Calculations on Fe3CoB2 (space group Fmm2) (+2.4% uniaxial strain along [010]) with MACE-MPA-0 (machine-learned potential) yield an average volume per atom of 9 A^3/atom.
With LDA+U, we obtain for NaCsClI (space group P4/mmm, No. 123) an average volume per atom of 40 A^3/atom.
With LDA, we obtain for Zr2W (space group Cmmm) an average volume per atom of 19 A^3/atom.
Calculations on TiSnTe4 (space group P2/m, No. 10) (+1% uniaxial strain along [010]) with r²SCAN+D3(BJ)-ATM yield an average volume per atom of 31 A^3/atom.
Calculations on Al2SbBi (space group Pm, No. 6) with PBEsol yield an average volume per atom of 31 A^3/atom.
With PBE+U, we obtain for Gd6Pt13Ga4 (space group Im-3m) an average volume per atom of 19 A^3/atom.
Measurements on K3N (P63/mcm) find a volume of 49.98 Å³/atom (diffraction). Calculations on potassium nitride (K3N) (space group P63/mmc, No. 194) with PET-OMat-S (machine-learned potential) yield an average volume per atom of 28 A^3/atom.
Calculations on ordered In0.75Al0.25Sb (space group Pmmm, No. 47) with PBEsol yield an average volume per atom of 26 A^3/atom.
In the lab, LiBr (Fm-3m) shows a volume of 20.81 Å³/atom (diffraction). Calculations on wurtzite lithium bromide with PET-OMAD-S (machine-learned potential) yield an average volume per atom of 24 A^3/atom.
Calculations on SnSSe (space group Cm, No. 8) (Cm order with 42% unlike pairs) with SevenNet-l3i5+D3(BJ) (machine-learned potential) yield an average volume per atom of 24 A^3/atom.
With Tersoff (force field), we obtain for ordered Ge0.2Si0.8 (space group R3m, No. 160) (+1.5% uniaxial strain along [11-20]) an average volume per atom of 21 A^3/atom.
With PBEsol, we obtain for Cd2Sn4S3Se3 (space group P2/m, No. 10) an average volume per atom of 24 A^3/atom.
When Mn2AlB2 (Cmmm) is measured, the volume is 9.35 Å³/atom (diffraction). Calculations on manganese aluminum boride MAB phase (no spin) with PBE yield an average volume per atom of 9 A^3/atom.
With SevenNet-0 (machine-learned potential), we obtain for NiCo3Si8 (space group Cmmm, No. 65) an average volume per atom of 13 A^3/atom.
As measured, Ge (Fd-3m) has a volume of 22.64 Å³/atom (298 K, diffraction). Calculations on hcp germanium with PBEsol yield an average volume per atom of 18 A^3/atom.
With PBEsol, we obtain for CdZn3O4 (space group P3m1) an average volume per atom of 13 A^3/atom.
With PBE+D3(BJ), we obtain for WMoSe3Te (space group P3m1, No. 156) (+2% biaxial strain in the (0001) plane) an average volume per atom of 21 A^3/atom.
With CHGNet 0.3.0 (machine-learned potential), we obtain for Y3AlO6 (space group R3, No. 146) (+0.8% biaxial strain in the (0001) plane) an average volume per atom of 13 A^3/atom.
With PBE, we obtain for AgSbTi2O6 (space group R3) (-1.5% biaxial strain in the (0001) plane) an average volume per atom of 13 A^3/atom.
With PBEsol, we obtain for Re2N3F3 (space group C2) (-0.75% uniaxial strain along [001]) an average volume per atom of 13 A^3/atom.
Experimentally, MgTiO3 (R-3) has a volume of 10.26 Å³/atom (diffraction). Calculations on magnesium titanate (MgTiO3) (space group C2/m, No. 12) with MACE-MPA-0+D3(BJ) (machine-learned potential) yield an average volume per atom of 11 A^3/atom.
In experiments on BaTe (Fm-3m), the volume is 42.62 Å³/atom (diffraction). Calculations on rock-salt barium telluride with r2SCAN yield an average volume per atom of 44 A^3/atom.
With rigid-ion Morse (force field), we obtain for MgZn5O6 (space group P3m1) (-2% biaxial strain in the (0001) plane) an average volume per atom of 12 A^3/atom.
With PET-OMat-S (machine-learned potential), we obtain for ordered In0.8Ga0.2Sb (space group Cm, No. 8) an average volume per atom of 35 A^3/atom.
With r2SCAN, we obtain for K3TaO8 (space group I-42m, No. 121) (-0.75% biaxial strain in the (001) plane) an average volume per atom of 15 A^3/atom.
With PET-MAD-S 1.6 (machine-learned potential), we obtain for LiCaF3 (space group Pm-3m) an average volume per atom of 10 A^3/atom.
With LDA, we obtain for ZrPtSi2 (space group Pmn21, No. 31) (-1.5% biaxial strain in the (001) plane) an average volume per atom of 15 A^3/atom.
As measured, S (Fddd) has a volume of 25.76 Å³/atom (298 K, diffraction). With LDA, we obtain for sulfur (S) (space group C2/m, No. 12) an average volume per atom of 17 A^3/atom.
Calculations on Hg6ZnS7 (space group I-4m2, No. 119) (at 2 GPa) with LDA yield an average volume per atom of 23 A^3/atom.
Calculations on GeSc2Se2Te2 (space group I-4m2, No. 119) with r2SCAN yield an average volume per atom of 27 A^3/atom.
With PBEsol, we obtain for HfTaTi2O8 (space group Pmmm) (-1% biaxial strain in the (001) plane) an average volume per atom of 11 A^3/atom.
Calculations on GeSi2 (space group P-3m1, No. 164) (-2% biaxial strain in the (0001) plane) with SevenNet-0 (machine-learned potential) yield an average volume per atom of 21 A^3/atom.